First-principles data

crystal, space group, case, method, remark, mean electron mass [electron masses], experiment
C6H6N4O2, P-1, -1.5% biaxial strain in the (001) plane, rVV10, doubtful, 2.43, -
ScZn3AlO6, R3m, -, r²SCAN, -, 0.36, -
tetragonal Li2BaNb2O7, I4/mmm, on the lattice of Li2SrNb2O7, GGA-PBEsol, -, 0.40, -
trigonal GaPbIO6, P312, -, r2SCAN+rVV10, -, 0.51, -
2H-ZnS, -, +1.5% biaxial strain in the (11-20) plane, GGA-PBEsol, -, 0.17, unstrained ZnS (P63mc): electron mass 0.28 m_e (experimental value quoted from Madelung's 1992 compilation)
monoclinic Hg2Be3Se3Te2, Cm, -1% uniaxial strain along [010], r²SCAN, -, 0.15, -
n-decane (C10H22), -, at 1.5 GPa, r2SCAN+D3(BJ), -, 0.77, -
triclinic C26H12S8, P-1, -, vdW-DF, doubtful, 3.14, -
LuAlB2O6, R-3, -, r²SCAN, -, 1.35, -
orthorhombic C2Cl4N3P, Cmcm, -0.5% biaxial strain in the (001) plane, r2SCAN+D3(BJ), doubtful, 4.31, -
RbLi2BrCl2, Immm, +0.8% uniaxial strain along [010], GGA-PBEsol, -, 0.39, -
NaCl, R3m, on the lattice of AgCl, HSE, -, 0.46, -
B6As5Sb, Cm, +1% biaxial strain in the (001) plane, GLLB-SC, -, 0.29, -
LiGaC4N4, P-43m, -, SCAN+rVV10, -, 2.12, -
orthorhombic Mg2Zn3Se5, Imm2, -, r²SCAN, -, 0.16, -
GaS, R-3m, at 1 GPa, rSCAN, -, 0.49, -
orthorhombic Na3PS4, Pmn2_1, on the lattice of Na3PSe4, MS0, -, 0.45, -
C28H12F4N4O2S2, P-1, -, DFT-LDA, doubtful: the gap is so narrow that the bands may be inverted, 1.70, -
trigonal Ga7AlSe5S3, P3m1, -, r2SCAN+D3(BJ), -, 0.51, -
monoclinic WMoSSe3, Pm, -1.6% uniaxial strain along [010], mBJ, doubtful, 0.66, -
Ca4Bi2O, I4/mmm, +0.5% uniaxial strain along [100], WC, -, 0.19, -
monoclinic Ba2Bi2O5, P2_1/c, -0.75% uniaxial strain along [010], DFT-LDA, -, 0.59, -
rhombohedral La6MoO12, R-3, -, r2SCAN+D3(BJ), doubtful, 5.57, -
triclinic C2H8ClN5O, P-1, -3% uniaxial strain along [001], HSE06+D3(BJ), doubtful, 4.47, -